At the HSE06 hybrid DFT level, In2Al6Sb5As3 [P3m1] shows an onset of strong absorption (10 per μm) of 2.688 eV, a reflectance at 589 nm of 32.13 %, a refractive index at 589 nm of 3.609, an extinction coefficient at 589 nm of 0.160, a refractive index at 193 nm of 1.146 and an extinction coefficient at 193 nm of 2.478.
According to optB88-vdW, MoSTe [P63mc] has an energy of formation of -0.58 eV per atom.
According to SOGGA11, MnZnF4 [C2/c] (remark: doubtful: it includes the strain energy of another functional's geometry) has an energy relative to the P-1 structure of 73.09 meV/atom.
At the r2SCAN meta-GGA level, Sr3Cr2O8 [R-3m] shows a volume of 13.9 Å³ per atom. Experimentally, it has a volume of 13.89 Å³/atom (diffraction).
According to r2SCAN meta-GGA, Cr2NiCu [P4/mmm] has a volume of 12.0 Å³ per atom.
According to DFT-LDA, Zn3CuSe4 [P-43m] (remark: doubtful: the average over energy may be far from the value at the Fermi level itself, and can even change the other way) has a density of states within about 0.2 eV of the Fermi level of 0.517 states/eV per atom.
At the HSE06 hybrid DFT level, TiTa2NiSi4 [Pmm2] shows a density of states within about 0.2 eV of the Fermi level of 0.448 states/eV per atom, a shear modulus (Hill average) of 56.07 GPa, a Young's modulus (Hill average) of 150.9 GPa, a Poisson's ratio (Hill average) of 0.345, a longitudinal speed of sound in a polycrystal of 5.335 km/s and a transverse speed of sound in a polycrystal of 2.593 km/s.
According to CAM-B3LYP, In4AsSb3 [I-42m] has a computed band gap of 2.10 eV.
According to r2SCAN meta-GGA, W2Ru4IrPt [P1] has a density of states within about 0.4 eV of the Fermi level of 0.505 states/eV per atom and an energy relative to the Amm2 order of -2.582 meV/atom.
At the HSE06+D3(BJ) level, C9H8BrNS [P-1] (remark: doubtful) shows a mean electron mass of 3.47 electron masses.
At the PET-OMAD-S+D3(BJ) (machine-learned potential) level, CHN [I4mm] (at 4 GPa) (remark: without LO-TO splitting) shows a top optical phonon of 3021 cm⁻¹.
At the BEEF-vdW level, Hf2CoMg [F-43m] shows a largest spin moment on one atom of 0.731 μB.